Simulation summary

We ran rev-vdW-DF2 on Re₂Nb₂S₅Te₃ (space group P3m1) ((0001) in-plane biaxial strain of +2%) and found that its mean atomic volume is 20.9 Å³/atom.

We ran DFT (r2SCAN) on VFe₅S₈ (vanadium iron sulfide) (space group Pm) (under biaxial strain of -2.4% in the (001) plane, other dimensions fixed) and found that its average nearest-neighbor distance is 2.188 Å, its minimum distance from S to its nearest neighbors is 2.123 Å and its longest S–X distance (X = first-shell neighbor) is 2.381 Å.

We ran WC on the Ti-Fe-In compound TiFe₄In (space group F4̄3m) ((111) in-plane biaxial strain of +2.4%) (remark: doubtful) and found that its calculated bandgap energy is 0.00 eV.

We ran CHGNet 0.3.0 (machine-learned potential) on HfScIr2 (space group Fm-3m) (remark: doubtful: the cell is unstable against strain in DFT) and found that its longitudinal sound speed in the polycrystalline material is 3.599 km/s, its S-wave velocity of the polycrystalline material is 1.015 km/s and its ΘD (elastic) is 133.0 K.

When Co3CuInBi (space group P3m1) is calculated with SevenNet-l3i5 (machine-learned potential), the E_form is 0.29 eV per atom.

When BaVSbO6 (space group P312) is calculated with DFT (PBEsol), the calculated bandgap energy is 1.55 eV.

When the U-Ru-Rh-Sn compound U₃RuRh₂Sn₃ (space group P6̄) ((0001) in-plane biaxial strain of +0.5%) is calculated with BEEF-vdW, the N(E) within ~0.2 eV of EF is 1.434 states/eV per atom, the spin polarization ratio near the Fermi energy is 70.63 %, the largest on-site spin moment is 2.151 Bohr magnetons, the E(ε) − E(0) is 0.291 meV per atom and the average in-plane stress (σxx + σyy)/2 (tensile > 0) is 0.695 GPa.

When ZrRu₂N (zirconium ruthenium nitride) (space group P4/nmm) is calculated with DFT (r2SCAN), the net magnetic moment μ is 0.32 μB per atom.

We ran SevenNet-0 (machine-learned potential) on ZrNiSi₂ (zirconium nickel silicide) (space group Pmn2₁) (remark: without LO-TO splitting) and found that its maximum zone-center phonon frequency (no LO-TO splitting) is 374 cm^-1.

We ran PET-OMat-S (machine-learned potential) on the Hf-Fe-In compound Hf₂FeIn (space group P4/mmm) and found that its mean atomic volume is 18.8 Å³/atom.

We ran DFT (r2SCAN) on Ag₂CeN₂ (silver cerium nitride) (space group P3̄m1) and found that its E_form is -0.36 eV per atom.

We ran LDA+SOC on the U-Pd-Sn compound UPd₂Sn₃ (space group P6/mmm) (remark: not the ground state) and found that its calculated bandgap energy is 0.00 eV.

When the Mn-Pt-Ni compound MnPt₃Ni₄ (space group P4/mmm) is calculated with DFT (r2SCAN) (remark: not the ground state; doubtful), the mean atomic volume is 12.9 Å³/atom.

When InBa₂AsP (space group P2₁/m) (at p = 0.5 GPa) is calculated with DFT-LDA, the N(E) within ~0.2 eV of EF is 0.427 states/eV per atom.

In experiments on PuSe (Fm-3m), the bulk modulus is 98 GPa. We ran DFT (r2SCAN) on CsCl-type PuSe and found that its bulk elastic modulus is 79 GPa.

When the Nb-Ag compound NbAg₃ (space group P4/nmm) (lattice fixed to that of HfAg₃) is calculated with DFT (PBEsol), the N(E) within ~0.2 eV of EF is 0.528 states/eV per atom.

We ran GFN1-xTB (tight binding) on gamma-Ti3O5 (space group C2/c) (remark: doubtful: the average over energy may be far from the value at the Fermi level itself, and can even change the other way) and found that its N(E) within ~0.4 eV of EF is 1.383 states/eV per atom.

We ran B1WC on CdMg₂BN₃ (space group P6₃/mmc) and found that its mean atomic volume is 13.5 Å³/atom.

As measured, unstrained LuVO4 (I41/amd) has a volume of 12.80 Å³/atom (298 K, diffraction). We ran PET-OMat-S (machine-learned potential) on scheelite-type LuVO4 (space group I41/a) (+0.8% uniaxial strain along [100]) and found that its mean atomic volume is 11.6 Å³/atom.

When a free-standing 2D crystal of Ge₂SeTe (uniaxial strain of +3% parallel to the shortest primitive vector, no Poisson relaxation) is calculated with GW (G0W0@r2SCAN), the calculated minimum vertical band gap is 1.343 eV.

We ran MACE-MPA-0 (machine-learned potential) on the Sc-Co-Cd compound Sc₃CoCd (space group P6₃/mmc) and found that its lowest zone-center optical phonon frequency (negative if imaginary) is -52.77 cm^-1.

When KLaI₄ (potassium lanthanum iodide) (space group P4/mmm) is calculated with PET-MAD-S 1.6 (machine-learned potential), the c44 is 4.41 GPa, the ν_VRH is 0.308, the longitudinal sound speed in the polycrystalline material is 2.636 km/s, the S-wave velocity of the polycrystalline material is 1.389 km/s and the ΘD (elastic) is 131.8 K.

We ran MACE-MPA-0 (machine-learned potential) on GdNi₂P₂ (gadolinium nickel phosphide) (space group I4/mmm) (-1.6% [100] uniaxial strain) and found that its E(ε) − E(0) is 2.601 meV per atom and its stress along the uniaxial loading direction (positive for tension) is -3.618 GPa.

When ErCoC (erbium cobalt carbide) (space group P4₂/mmc) is calculated with DFT (r2SCAN) (remark: doubtful), the mean atomic volume is 14.7 Å³/atom.

As measured, unstrained Sn2TiO4 (P42/mbc) has a band gap of 1.5 eV (powder, surface photovoltage spectroscopy). When Sn₂TiO₄ (tin titanium oxide) (space group P4₂/mbc) (-3% [110] uniaxial strain) is calculated with DD-RSH-CAM, the calculated bandgap energy is 2.06 eV.

When CuCdAlS₃ (copper cadmium aluminum sulfide) (space group Cm) is calculated with GW (G0W0@HSE06), the calculated minimum vertical band gap is 1.919 eV.

When the Sr-Au-Ag-Sn compound Sr₂Au₄AgSn₃ (space group P4̄m2) is calculated with DFT-LDA, the calculated bandgap energy is 0.00 eV.

When LiB3S5 (space group P1) is calculated with DFT (PBEsol), the E_form is -0.58 eV per atom.

We ran AM05 on CuCaAlSe₃ (copper calcium aluminum selenide) (space group Cm) (remark: doubtful) and found that its mh* (harmonic average over directions) is 0.823 mₑ.

When As₂Te₅ (space group C2/m) (under biaxial strain of +2% in the (100) plane, other dimensions fixed) is calculated with r2SCAN+D3(BJ), the average nearest-neighbor distance is 2.733 Å, the minimum distance from Te to its nearest neighbors is 2.686 Å and the longest Te–X distance (X = first-shell neighbor) is 3.010 Å.

When Cs₂TlRhCl₆ (cesium thallium rhodium chloride) (space group Fm3̄m) is calculated with DFT-LDA, the lowest zone-center optical phonon frequency (negative if imaginary) is 40.45 cm^-1.

We ran DFT-LDA on Fe3SnSe2 (space group P63/mmc) and found that its N(E) within ~0.4 eV of EF is 0.785 states/eV per atom, its spin polarization ratio near the Fermi energy is -21.69 %, its Voigt–Reuss–Hill shear modulus is 24.38 GPa, its Hill Young's modulus EH is 64.30 GPa, its c11 is 186.3 GPa and its c12 is 124.4 GPa.